| compound | space group | theory | result | measured |
|---|---|---|---|---|
| Co₇Cu₂O₉ | C2/m | r²SCAN+U | net magnetization 0.00 Bohr magnetons per atom | - |
| AgCs₄Cl₃ | Pm3̄m | HSE06 | theoretical Eg^dir 2.12 eV | - |
| Al₂SrTeSe₃ | C2 | HSEsol | volume per atom 27.6 Å³ per atom | - |
| Mn₂CoF₆ | P2/m | r²SCAN+U | volume per atom 12.6 Å³ per atom | - |
| Na6LiF7 | R-3 | PBE | theoretical energy gap 6.28 eV | - |
| lanthanum monochloride | Fm3̄m | PBE | formation energy -1.54 eV atom⁻¹ | - |
| UCa₂SrN₄ | Fmm2 | HSE06 | theoretical energy gap 2.61 eV | - |
| Cs4Co3FeO8 | Cm | r²SCAN+U | site magnetic moment (max.) 3.63 μ_B; volume magnetization μ0M 0.00 T; energy of the lowest non-ferromagnetic order relative to the ferromagnetic state -198 meV per magnetic atom | - |
| A15 PtTa₃ | - | PBE | calculated density 17.51 g/cm³; formation energy ΔEcp relative to the most competing phases -52 meV/atom; atomization energy per atom 7.90 eV atom⁻¹; density of states at the Fermi level 1.36 per eV per atom | - |
| A-site-ordered perovskite Mn₄CdCu₃O₁₂ | - | PBE | formation energy -1.24 eV atom⁻¹ | - |
| CuLi₅S₃ | I4̄m2 | r2SCAN | calculated density 2.41 g/cm³; formation energy ΔEcp relative to the most competing phases 13 meV/atom; atomization energy per atom 3.57 eV atom⁻¹ | - |
| HgMgRb₂F₆ | R3̄m | r2SCAN | net magnetization 0.00 Bohr magnetons per atom | - |
| M'-type yttrium tantalate | - | r²SCANh | formation energy -3.58 eV atom⁻¹ | formation enthalpy = -2067 kJ/mol (M' monoclinic, powder, 298 K, oxide melt solution calorimetry with literature oxide enthalpies) |
| MnCa₄O₅ | C2/m | r²SCAN+U | net magnetization 0.00 Bohr magnetons per atom | - |
| PbWO4 | I41/amd | r²SCAN+rVV10 | formation energy -2.04 eV atom⁻¹ | PbWO4 (stolzite, I41/a): formation enthalpy = -268.1 kcal/mol |
| CuNa₃SeCl₂ | R3̄m | r²SCAN+rVV10 | formation energy -1.53 eV atom⁻¹ | - |
| PbBa₂TeO₆ | C2/m | HSE06 | theoretical energy gap 3.09 eV | - |
| thallium tin triiodide | Cmcm | r²SCAN+rVV10 | formation energy -0.61 eV atom⁻¹ | - |
| LiSc2CoSi2 | P-62m | r2SCAN | formation energy -0.66 eV atom⁻¹ | - |
| ZrFeCo2 | Fm-3m | r2SCAN | calculated density 7.86 g/cm³; formation energy ΔEcp relative to the most competing phases 90 meV/atom; atomization energy per atom 5.13 eV atom⁻¹; density of states at the Fermi level 0.43 per eV per atom | - |
| Gd3CSe2F | P63/mmc | PBE | formation energy -1.82 eV atom⁻¹ | - |
| LiB₄F₁₃ | P1 | HSE06 | theoretical Eg^dir 10.66 eV | - |
| GaNaK₂F₆ | Fm3̄m | PBE | calculated density 3.18 g/cm³; formation energy ΔEcp relative to the most competing phases -30 meV/atom; atomization energy per atom 4.06 eV atom⁻¹ | - |
| CrKBr₃ | Cc | r²SCAN+U+rVV10 | calculated density 3.77 g/cm³; formation energy ΔEcp relative to the most competing phases 20 meV/atom | - |
| sodium tellurate | P2/c | PBE | net magnetization 0.00 Bohr magnetons per atom | - |
| Be₂MgN₂ | P3̄m1 | the RPA on formation and cohesion (on PBE's orbitals) | RPA energy of formation ΔEf -1.19 eV atom⁻¹; cohesive energy E_coh from ACFDT-RPA 4.66 eV atom⁻¹ | - |
| Rb2VO2(AsO4) | C2 | r2SCAN | volume per atom 18.2 Å³ per atom | - |
| LiSr2AuP2 | P-6m2 | HSE06 with spin-orbit coupling | theoretical energy gap 0.33 eV | - |
| PtNiCo₄ | C2 | r2SCAN | formation energy -0.03 eV atom⁻¹ | - |
| anti-Ruddlesden-Popper Ca₄Sb₂O | - | diffusion Monte Carlo on cohesion (with LDA's fixed nodes) | atomisation energy per atom calculated with diffusion QMC 3.97 eV atom⁻¹ | - |
| Li2AgCuO2 | Fmmm | r2SCAN | net magnetization 0.00 Bohr magnetons per atom | - |
| Tl₃Ce | Pm3̄m | r2SCAN | calculated density 11.12 g/cm³; formation energy ΔEcp relative to the most competing phases -60 meV/atom; atomization energy per atom 2.91 eV atom⁻¹; density of states at the Fermi level 0.53 per eV per atom | - |